Simulation summary

| compound | symmetry | system | observed | functional | remark | result |
|---|---|---|---|---|---|---|
| TiTaSiGe | Pmm2 | +0.8% biaxial strain in the (010) plane | - | PBEsol | - | cell volume per atom 16 Å³ per atom |
| ordered NiGe0.25Si0.75 | Pm | (001) plane strained biaxially by +1.2% | - | PBEsol | - | largest Ni–ligand distance in the first coordination shell 2.803 angstrom; lattice strain Δd/d0 of the (001) planes -1.357 % |
| ordered Ta0.5Nb0.5Si | R-3m | under 20 GPa | - | PBE | - | electronic DOS in a window of about ±0.2 eV centered on the Fermi energy 0.593 states/eV per atom |
| wurtzite HgSe | P63mc | - | HgSe (F-43m): shear modulus 14.8 GPa (isotropic average of measured elastic constants) | PBE+D3(BJ) | doubtful | isotropic shear modulus μ (Hill approximation) 11.17 GPa; VRH Young's modulus 31.09 GPa; stiffness matrix element C11 63.22 GPa; stiffness matrix element C12 44.59 GPa; stiffness matrix element C13 34.64 GPa; stiffness matrix element C33 76.98 GPa |
| WVO4 | Cmmm | - | - | PBE | - | cell volume per atom 11 Å³ per atom |
| BiSeTeY | R3m | - | - | SevenNet-l3i5 (machine-learned potential) | - | wavenumber of the lowest-lying optical phonon at the Brillouin zone centre (negative if imaginary) 24.21 cm-1 |
| WSe2 | - | sheet | - | SCAN | - | average in-plane Young's modulus Y2D 128.6 N/m |
| Li2TaNbO6 | R3 | +4.5% biaxial strain in the (0001) plane | - | PBE | - | E_strained − E_unstrained 41.82 meV atom⁻¹; average in-plane stress (tensile positive) 11.89 GPa |
| ordered Mg0.5Zn0.5Cl2 | P-4m2 | uniaxial strain ε = -1% along [110] | - | r²SCAN+D3(BJ) | - | average electron effective mass 0.45 mₑ |
| zirconium tin telluride (ZrSnTe4) | - | ultrathin sheet | - | PBE | - | E_vac − EF 5.3 eV |
| AgIr3Ni2 | P3m1 | on the lattice of RuIr3Ni2 | - | r2SCAN | - | magnetic moment per atom 0.3 μB/atom |
| WMoS2Se2 | P3m1 | -1% biaxial strain in the (0001) plane | - | PET-OMat-S+D3(BJ) (machine-learned potential) | - | wavenumber of the lowest-lying optical phonon at the Brillouin zone centre (negative if imaginary) 15.78 cm-1 |